DFT results

## orthorhombic MoP₂ (Cmc2₁), under 3 GPa
DFT (r2SCAN) results
lattice parameter a: 3.143 Å
b lattice parameter: 11.15 Å
cell parameter along the c axis: 4.972 Å
mass density: 6.019 g cm⁻³
mean nearest-neighbour (NN) spacing: 2.258 Å
d_min(Mo–first shell): 2.471 Å
observed: MoP2 (Cmc21): a = 3.145, b = 11.184, c = 4.984 Å (X-ray powder diffraction, on the paper's own axes)

## tetragonal In₂SbAs (P4̄m2), uniaxial strain ∥ [110]: +1%
DFT (r2SCAN) results
lattice parameter a: 4.506 Å
cell parameter along the c axis: 12.58 Å
mass density: 5.545 g cm⁻³
mean nearest-neighbour (NN) spacing: 2.732 Å
d_min(Sb–first shell): 2.812 Å
longest Sb bond length in the first coordination shell: 2.815 Å